With PBE+D3(BJ), we obtain for GeBi2I2 [R-3m] (+2.4% biaxial strain in the (0001) plane) an energy relative to the unstrained structure of 7.494 meV per atom and an average in-plane stress (tensile positive) of 1.492 GPa. With SCAN, we obtain for strontium zirconium hafnium oxide (Sr2ZrHfO6) [Pmm2, #25] (remark: doubtful: it includes the strain energy of another functional's geometry) an E_form of -3.68 eV atom⁻¹. Calculations on Al4P3As [Amm2] (+2.4% uniaxial strain along [010], other dimensions held) with PBEsol (remark: without LO-TO splitting) yield a highest-frequency Γ mode without LO–TO splitting of 416 1/cm. Calculations on Ti2Hf3Nb2C7 [Imm2] (+1.5% biaxial strain in the (001) plane) with MACE-MPA-0 (machine-learned potential) yield a volume per atom of 11.9 Å³/atom. Calculations on aluminum gallium vanadium selenide (AlGaV2Se8) [C2, #5] (+1.5% biaxial strain in the (001) plane, other dimensions held) with PBEsol yield an energy relative to the unstrained structure of 1.841 meV per atom and an average in-plane stress (tensile positive) of 0.748 GPa. With PBE+U, we obtain for Sr4CoNbO8 [Cmmm] a highest spin moment of any atom of 0.000 μB. Calculations on hafnium tungsten tantalum silicide (HfWTa2Si4) [Pm, #6] with PET-OMat-S (machine-learned potential) yield a minimum optical phonon frequency ω_min at the Γ point (imaginary modes negative) of 102.8 1/cm. Calculations on hafnium titanium nitride (HfTi2N3) [P-3m1, #164] (-0.8% biaxial strain in the (11-20) plane) with PBEsol yield an a of 3.046 angstrom, a lattice parameter c of 7.357 angstrom, a density ρ of 8.828 g/cc, an average nearest-neighbor distance of 2.125 angstrom, a minimum distance from Hf to its nearest neighbors of 2.185 angstrom and a maximum first-shell bond length around hafnium of 2.195 angstrom. With PBEsol, we obtain for zirconium silicide (Zr2Si) [I4/mcm, #140] (+3% biaxial strain in the (001) plane) a near-Fermi-level density of states (DOS, window half-width ≈ 0.2 eV) of 0.474 states/eV per atom, an energy relative to the unstrained structure of 26.66 meV per atom and an average in-plane stress (tensile positive) of 7.406 GPa. Calculations on B2 AlCo with BLYP yield a near-Fermi-level density of states (DOS, window half-width ≈ 0.2 eV) of 0.479 states/eV per atom. With PBE, we obtain for H2Sb2TiO6 [P-3m1, #164] an electron effective mass of 0.56 m₀. Calculations on titanium zirconium oxide (TiZrO4) [R-3m, #166] (at 10 GPa) with LDA yield an electron effective mass of 1.46 m₀. Calculations on Hf2ZrSSe5 [P3m1, #156] (-0.5% uniaxial strain along [0001]) with r2SCAN+rVV10 yield a volume per atom of 24.8 Å³/atom. Calculations on MoSnSi [P3212] (-1% biaxial strain in the (0001) plane) with MACE-MPA-0 (machine-learned potential) (remark: without LO-TO splitting) yield a highest-frequency Γ mode without LO–TO splitting of 256 1/cm. With revPBE+D3(BJ), we obtain for a sheet of LaOBiS2 (+1.6% biaxial strain in its plane) a conduction band minimum below the vacuum level of 4.27 eV. With PBEsol, we obtain for Al5CuNi2IrCo [Pm, #6] an E_form of -0.63 eV atom⁻¹. With EAM (force field), we obtain for Co5AgCu2 intermetallic [Pm, #6] (remark: without LO-TO splitting) a highest-frequency Γ mode without LO–TO splitting of 282 1/cm. Calculations on theta-Al2O3 with PW91 yield a calculated lowest direct band-gap energy E_dir of 4.950 eV. In the lab, Al2O3 (α, R-3c) shows a band gap of 8.7 eV (single crystal). Calculations on gallium aluminum nitride (GaAl2N3) [P63mc, #186] with r2SCAN (remark: without LO-TO splitting) yield a highest-frequency Γ mode without LO–TO splitting of 866 1/cm. Calculations on tungsten molybdenum telluride (W3MoTe8) [P-6m2, #187] with LAK (remark: doubtful: it includes the strain energy of another functional's geometry) yield an E_form of -0.02 eV atom⁻¹. Calculations on aluminum gallium fluoride (AlGaF6) [R-3, #148] with PBE yield a minimum optical phonon frequency ω_min at the Γ point (imaginary modes negative) of 104.3 1/cm, a direction-averaged optical dielectric constant of 2.106, an isotropically averaged refractive index n(λ → ∞) of 1.451 and an extraordinary minus ordinary refractive index of 0.003. Calculations on In4NPAs2 [R3m, #160] (-4.5% uniaxial strain along [0001]) with LDA yield a volume per atom of 23.2 Å³/atom. Calculations on niobium oxide (NbO2) [I41/a, #88] (+1.5% biaxial strain in the (001) plane) with HSE03 yield a calculated band gap of 0.85 eV. As measured, NbO2 (distorted rutile, body-centred tetragonal, I41/a) has a band gap of 0.88 eV (film, resistance versus temperature). Calculations on tungsten molybdenum sulfide (WMoS4) [P-6m2, #187] with rSCAN (remark: doubtful: it includes the strain energy of another functional's geometry) yield an E_form of -0.98 eV atom⁻¹.